Calculated properties

Within SevenNet-0 (machine-learned potential), Al3Pt4Y2Zn (P-4m2) is found to have a volume per atom of 18.6 Å3/atom. Within GFN1-xTB (tight binding), AsGa6P5 (C222) (-1.6% uniaxial strain along [010]) is found to have a volume per atom of 22.6 Å3/atom. Within GGA-PBEsol, Nb3Ru5Ni4 (Pmmm) is found to have a volume per atom of 13.2 Å3/atom. β-tungsten disilicide (+1.6% uniaxial strain along [1-100]) was studied in r²SCAN, where its volume per atom equals 13.5 Å3/atom. Experiment gives unstrained WSi2 (I4/mmm) a volume of 13.48 Å³/atom (diffraction).